Computed values

WC run on Au₄NiY (space group F4̄3m), on the lattice of YPdAu4 finished: density of electronic states g(E) within roughly 0.2 eV on either side of the Fermi level = 0.694 states/eV per atom
DFT (LDA) run on Ag₃RbF₆ (space group Cmmm) finished: volume per atom = 15.8 Å³ per atom
DFT-PBEsol run on In₄Cu₄Se₇S (space group Imm2), -1.2% uniaxial strain along [010] finished: strain energy E_s = 0.774 meV per atom, σ_uniaxial (tensile > 0) = -0.808 GPa
DFT-r2SCAN run on TiHfGe₂O₈ (space group I4̄), +1.6% biaxial strain in the (001) plane finished: calculated min. direct gap = 2.886 eV
OFR2 run on Au₂Nb₃ (space group I4/mmm), +1.5% uniaxial strain along [001] finished: density of electronic states g(E) within roughly 0.2 eV on either side of the Fermi level = 0.697 states/eV per atom, strain energy E_s = 2.249 meV per atom, σ_uniaxial (tensile > 0) = 2.745 GPa
MACE-MPA-0 (machine-learned potential) run on Sc₄SiO₈ (space group C2/m) finished: G_VRH = 55.62 GPa, E_VRH = 145.4 GPa, Poisson's ratio ν_H in the Hill approximation = 0.308, longitudinal sound velocity v_l (polycrystalline) = 7.372 km/s, transverse elastic wave velocity in the polycrystal = 3.887 km/s, Debye temperature from elastic constants = 570.6 K
rVV10 run on V2O5 (space group P-1) finished: bulk elastic modulus = 66 GPa [observed: V2O5 (Pmmn): bulk modulus = 50 GPa]
DFT-r2SCAN run on Hg₃ZnMg₂O₆ (space group C2/m) finished: volume per atom = 13.4 Å³ per atom
optB88-vdW run on PdGe4 (space group P3121) (remark: doubtful: it includes the strain energy of another functional's geometry) finished: formation energy per atom = 0.01 eV per atom
DFT-PBEsol run on Cu₃Ni₂ (space group Immm), -1% biaxial strain in the (100) plane finished: longest Ni bond length in the first coordination shell = 2.499 Å, strain component in the direction normal to (100) = 0.835 %
r2SCAN+rVV10 run on C₇H₅Br₂NO₂ (space group P1̄) finished: volume per atom = 11.8 Å³ per atom [observed: volume = 12.35 Å³/atom (293 K, diffraction)]
vdW-DF-C09 run on VSn2Se6 (space group C2/m), +1% uniaxial strain along [010] finished: density of electronic states g(E) within roughly 0.2 eV on either side of the Fermi level = 0.546 states/eV per atom, spin polarization near the Fermi level = 73.85 %, maximum spin magnetic moment on a single atom = 1.293 μ_B